Computed values

formula, space group, case, method, remark, result, observed
Ta3Ge5Si, C2, "(001) surface, 6.8 Å film", DFT-r2SCAN, -, electron work function 4.41 eV, -
ordered TiSi0.75Ge0.25, #69, "neutral Si vacancy defect (Vac_Si) (next to 4 Si and 8 Ti), periodic cell with 32 atoms", DFT-PBE, -, density of states within about 0.4 eV of the Fermi energy 0.722 states/eV per atom, -
Mo3ReS7Te, P3m1, "neutral S vacancy (site 6 of 7), 36-atom cell, from the pure elements", rVV10, -, ΔE_f 3.01 eV, -
(110) HfSiO4 surface, #216, thickness t = 8.7 Å, DFT (LDA), -, ionization potential 5.88 eV, -
Ti6CN5, #2, "P substitutional on N (P_N) (site 1 of 3), site fraction 1/10", DFT (LDA), -, density of states within about 0.4 eV of the Fermi energy 0.409 states/eV per atom, -
In2GaAlAs4, #82, "Sn substitutional on Al (Sn_Al), site fraction 1/4", DFT-PBEsol, -, calculated E_LUMO − E_HOMO 0.000 eV, -
wurtzite MgO, P63mc, "N substituting for O, 2.78% N", DFT-r2SCAN, -, total magnetic moment per cell 1 Bohr magnetons; maximum local spin moment 0.614 Bohr magnetons, -
defect chalcopyrite CdGa2Te4, -, -, DFT-PBEsol, -, ρ_calc 5.780 g/cc; average nearest-neighbour interatomic distance 2.659 Å; lattice parameter along the a axis 6.093 Å; lattice constant c 11.80 Å; mean Ga–neighbor distance (4 nearest neighbors) 2.639 Å, "density = 5.77 g/cm³ (defect chalcopyrite), a = 6.093, c = 11.81 Å (thiogallate)"
SrGaAl2As, P3m1, "(11-20) surface, 6.4 Å film", DFT-r2SCAN, -, average nearest-neighbour interatomic distance 2.657 Å; slab thickness d between the centres of the outermost atoms 4.871 Å; minimum interatomic distance 2.487 Å, -
rutile-type ZrO2, -, -, DFT-PBEsol, -, calculated band gap 3.59 eV, ZrO2 (phase not stated): band gap = 5.6 eV
spinel Na2WO4, -, "Nb substitutional on W (Nb_W), site fraction 1/4", DFT-r2SCAN, doubtful: it includes the strain energy of another functional's geometry, energy of substitution 1.89 eV, -
ScCl3, R-3, "Te substituting for Cl, under +1.5% of biaxial strain in the (0001) plane, 1 in 24", r2SCAN+rVV10, -, calculated largest eigenvalue gap in the neighborhood of the Fermi level 1.354 eV; calculated E_LUMO − E_HOMO 1.209 eV, -
TiNb4AlC2, #187, -, PET-OMAD-S (machine-learned potential), -, polycrystalline shear modulus in the Voigt-Reuss-Hill approximation 78.39 GPa; polycrystalline Young's modulus (Hill) 201.8 GPa; single-crystal elastic constant C11 279.8 GPa; single-crystal elastic constant C12 105.6 GPa; single-crystal elastic constant C13 90.14 GPa; single-crystal elastic constant C33 289.2 GPa, -
(010) Hf3ZrCN surface, #38, thickness t = 3.8 Å, DFT-r2SCAN, doubtful: it includes the strain energy of another functional's geometry, surface energy γ 2.29 J m⁻², -
MgTa2O6, #38, -, DFT-PBEsol, -, volume per atom 17.1 Å³/atom, MgTa2O6 (P42/mnm): volume = 11.38 Å³/atom (diffraction)
MoO3, #129, -, DFT-r2SCAN, -, volume per atom 14.2 Å³/atom, MoO3 (Pnma): volume = 12.69 Å³/atom (diffraction)